At the GGA-PBEsol level, ZnLi (Pm-3m) shows an atomic volume of 13.9 Å³ per atom. Experimentally, ZnLi (Fd-3m) has a volume of 15.14 Å³/atom (diffraction).
At the PET-MAD-S 1.6 (machine-learned potential) level, diplatinum silicide (I4/mmm) (+1.6% (110) biaxial strain) (remark: doubtful) shows an atomic volume of 15.7 Å³ per atom. In experiments on unstrained Pt2Si (I4/mmm), the volume is 15.49 Å³/atom (diffraction).
According to PET-OMAD-S (machine-learned potential), AuAg₂Bi₂ (Cmce) (-2.4% (100) biaxial strain) has an atomic volume of 22.0 Å³ per atom.
According to AM05, Zn₂SeTe (R3m) has an atomic volume of 25.4 Å³ per atom.
At the GGA-PBE level, ScInN2 (P4/nmm) shows an atomic volume of 12.3 Å³ per atom.
At the CHGNet 0.3.0 (machine-learned potential) level, TiBiFe2O6 (R3) shows an atomic volume of 12.1 Å³ per atom.
At the GGA-PBEsol level, La3Rh2 (R-3) shows an atomic volume of 25.3 Å³ per atom.
At the PET-OMat-S (machine-learned potential) level, rock salt vanadium monocarbide (Fm3̄m) (+1% (001) biaxial strain) shows an atomic volume of 9.1 Å³ per atom. When unstrained VC (Fm-3m) is measured, the volume is 9.14 Å³/atom (diffraction).
According to MACE-MPA-0 (machine-learned potential), CdZn₃O₄ (P3m1) (-1.5% (0001) biaxial strain) has an atomic volume of 13.2 Å³ per atom.
At the LDA level, Sn₃Si₅ (Cm) shows an atomic volume of 24.3 Å³ per atom.
At the PBEsol+U level, Bi₂TiAlO₆ (P4/mmm) shows an atomic volume of 11.5 Å³ per atom.
According to Stillinger-Weber (force field), Cd₃ZnSe₄ (P3m1) (-1.5% (0001) biaxial strain) has an atomic volume of 25.8 Å³ per atom.
According to GFN1-xTB (tight binding), Al₅P₃As₂ (I4̄m2) has an atomic volume of 21.5 Å³ per atom.
According to MACE-MPA-0 (machine-learned potential), In2Ga2AlN5 (Imm2) (+2% biaxial strain in the (001) plane) has an atomic volume of 13.2 Å³ per atom.
According to AM05, AgTiAl₂ (P6̄m2) has an atomic volume of 16.0 Å³ per atom.
According to SevenNet-0 (machine-learned potential), PbSrTiSnO6 (P4/mmm) has an atomic volume of 13.2 Å³ per atom.
At the r²SCAN level, Ti3N2O3 (Cm) (-1% biaxial strain in the (010) plane) shows an atomic volume of 11.3 Å³ per atom.
At the LDA level, GaAuSb (P4/nmm) shows an atomic volume of 22.7 Å³ per atom.
According to SevenNet-l3i5 (machine-learned potential), Li₂SbNbS₆ (R3̄) has an atomic volume of 20.1 Å³ per atom.
At the GGA-PBEsol level, Fe₄S₃F₅ (Cmcm) (remark: not the ground state) shows an atomic volume of 14.1 Å³ per atom.
According to GGA-PBE, Ga₃NO₃ (R3̄m) ([112̄0] axis strained uniaxially by -1%) has an atomic volume of 10.7 Å³ per atom.
At the GGA-PBE level, Ti₂CN (P3m1) shows an atomic volume of 9.9 Å³ per atom.
At the MACE-MPA-0 (machine-learned potential) level, MgCdZn₂O₄ (P4/mmm) shows an atomic volume of 11.0 Å³ per atom.
At the MACE-MPA-0 (machine-learned potential) level, Sr₂TaSnO₆ (Fm3̄m) shows an atomic volume of 13.7 Å³ per atom.